First-principles data

| formula | space group | system | lab value | theory | result |
|---|---|---|---|---|---|
| WH | P63/mmc | under biaxial strain of -1.5% in the (0001) plane | - | HISS+SOC | calculated band gap 0.00 eV |
| rhombohedral perovskite BiAlO3 | - | under biaxial strain of +1.6% in the (11-20) plane | - | r2SCAN meta-GGA | minimum optical phonon frequency ω_min at the Γ point (imaginary modes negative) 64.36 cm⁻¹; direction-averaged optical dielectric constant 5.289; long-wavelength refractive index n∞ averaged over polarisation directions 2.300 |
| LaCu2AsP | I4mm | - | - | r2SCAN meta-GGA | theoretical density 6.907 g cm⁻³; average nearest-neighbor distance 2.527 angstrom; unit-cell edge length a 3.961 angstrom; c-axis length 11.40 angstrom; average distance from the Cu site to its 4 nearest neighbors 2.401 angstrom |
| HfNbC2 | Pmmn | - | - | DFT-LDA | density of states within about 0.2 eV of the Fermi energy 0.314 states/eV per atom |
| La2AuSi | Amm2 | - | - | r2SCAN meta-GGA | λ 0.831; conduction-electron mean free path at 300 K 2.459 nm |
| BaNbAuAs2 | I-4m2 | - | - | MACE-MPA-0 (machine-learned potential) | bulk modulus K 60 GPa |
| Ga2Al2As3Sb | C2 | - | - | r2SCAN meta-GGA | unit-cell edge length a 12.94 angstrom; lattice constant b 5.796 angstrom; c-axis length 5.795 angstrom; theoretical density 4.611 g cm⁻³; average nearest-neighbor distance 2.482 angstrom; conventional unit-cell parameter β 116.6 ° |
| rocksalt YS | - | - | shear modulus 48.88 GPa (NaCl type, polycrystal), Young's modulus 125.5 GPa (single crystal, isotropic average of ultrasonic single-crystal elastic constants), C11 250 GPa, C12 20 GPa, C44 30 GPa | PET-OMAD-S (machine-learned potential) | Hill shear modulus 40.73 GPa; Young's modulus (Voigt–Reuss–Hill average) 107.1 GPa; c11 244.8 GPa; c12 21.95 GPa; c44 17.50 GPa; max. Γ phonon freq. (computed cell) 301.4 cm⁻¹ |